{"formula": "ZnInYLa", "sg": "F-43m", "xc": "rev-vdW-DF2", "volume per atom [Å3/atom]": 26.9}
{"formula": "tetragonal zircon BiVO4", "sg": "I41/amd", "xc": "PET-OMat-S (machine-learned potential)", "volume per atom [Å3/atom]": 14.9, "experimental value": "volume 14.63 Å³/atom (diffraction)"}